Computed values

With DFT-PBE, we obtain for rhombohedral SrSc<sub>2</sub>TiO<sub>6</sub> (R32, No. 155) (remark: doubtful) a directionally averaged hole effective mass (harmonic mean) of 1.667 m_e. With DFT-PBE, we obtain for orthorhombic Li<sub>2</sub>AgAuPd<sub>2</sub>O<sub>4</sub> (Pmm2, No. 25) (-1% biaxial strain in the (100) plane) a first-shell Ag bond distance (max.) of 2.221 Å and an ε<sub>zz</sub> (z normal to the (100) plane) of 0.661 %. Calculations on hexagonal AlN (P6<sub>3</sub>/mmc, No. 194) with HSEsol yield a computed band gap E<sub>g</sub> of 6.17 eV. Experimentally, AlN (hexagonal, P63mc) has a band gap of 6.0 eV. With DFT-PBE, we obtain for trigonal Li<sub>2</sub>MnF<sub>6</sub> (P-31c, No. 163) (+4.5% uniaxial strain along [0001]) an average strain perpendicular to the loading direction of -0.650 %. Calculations on a nanosheet of ordered ZrS<sub>0.5</sub>Se<sub>1.5</sub> with PBE+D3(BJ) yield an ionisation energy of 5.61 eV. Calculations on h-BN (P63/mmc) (at 3 GPa) with DFT-PBE (remark: doubtful) yield a directionally averaged hole effective mass (harmonic mean) of 0.887 m_e. Calculations on monoclinic ordered Sn<sub>0.5</sub>Ge<sub>0.25</sub>Si<sub>0.25</sub>O<sub>2</sub> (Pm, No. 6) (+1.5% biaxial strain in the (001) plane) with HSE06@PBE yield a computed E<sub>g</sub> (direct) of 3.170 eV. Calculations on rhombohedral CdCl<sub>2</sub> (R-3m, No. 166) (+1.5% uniaxial strain along [1-100]) with PET-OMat-S+D3(BJ) (machine-learned potential) yield a lowest optical-branch frequency at the BZ center (negative for an imaginary mode) of 124.2 cm⁻¹. With DFT-PBE, we obtain for Pt3Zn3SnSb (Pmm2) (-0.75% biaxial strain in the (100) plane) a mean atomic volume of 17.4 Å3/atom. With HSE06@PBE, we obtain for alpha-quartz SiO<sub>2</sub> (-1.2% biaxial strain in the (10-10) plane) a computed E<sub>g</sub> (direct) of 7.761 eV. When unstrained SiO2 (P42/mnm) is measured, the optical gap is 8.75 eV (single crystal, 290 K, optical absorption threshold). Calculations on ZrSnS2Se2 (P3m1) with PBE+D3(BJ) yield a ΔE<sub>f</sub> of -0.98 eV/atom. With DFT-PBEsol, we obtain for monoclinic PtPdGeSi (Pm, No. 6) an electronic density of states near the Fermi level (within about 0.4 eV) of 0.263 states/eV per atom. Calculations on orthorhombic Ga<sub>3</sub>P<sub>2</sub>As (Imm2, No. 44) with PET-OMat-S (machine-learned potential) yield a mean atomic volume of 21.8 Å3/atom. With DFT-PBE, we obtain for hexagonal TiSiC<sub>2</sub> (P6<sub>3</sub>mc, No. 186) (+1.6% biaxial strain in the (11-20) plane) a CBM effective mass of 0.71 m_e. With DFT-r2SCAN, we obtain for tetragonal NaMnBi (P4/nmm, No. 129) (+0.75% biaxial strain in the (110) plane) a mean atomic volume of 26.5 Å3/atom. With DFT-PBEsol, we obtain for monoclinic ordered Co<sub>2</sub>Hf<sub>0.5</sub>Zr<sub>0.5</sub>Si<sub>2</sub> (C2/m, No. 12) (-1% uniaxial strain along [100]) an electronic density of states near the Fermi level (within about 0.2 eV) of 0.537 states/eV per atom, an E<sub>strain</sub> of 1.312 meV atom⁻¹ and a longitudinal stress in uniaxial tension (+) or compression (−) of -2.877 GPa.